[DFT (PBEsol)] ZnO, [1-100]–[11-20] shear strain: +1.5% (remark: without LO-TO splitting): highest phonon wavenumber at q = 0 (without LO–TO splitting) = 530 cm^-1; vs observed: ZnO (P63mc): highest zone-centre phonon 552 cm⁻¹ (the silent B1 mode, at 10 K, by inelastic neutron scattering, on a single crystal)
[PET-MAD-S 1.6+D3(BJ) (machine-learned potential)] BaAl2Te4 (space group Cccm) (remark: without LO-TO splitting): highest phonon wavenumber at q = 0 (without LO–TO splitting) = 366 cm^-1